First-principles data

With PBE+D3, we obtain for 2H-tin disulfide (P3̄m1, No. 164) (-1% (0001) biaxial strain) a cell volume per atom of 23 A^3/atom.
Measurements on NaAlGe (P4/nmm) find a volume of 21.46 Å³/atom (diffraction). With WC, we obtain for NaAlGe (P4/nmm, No. 129) a cell volume per atom of 21 A^3/atom.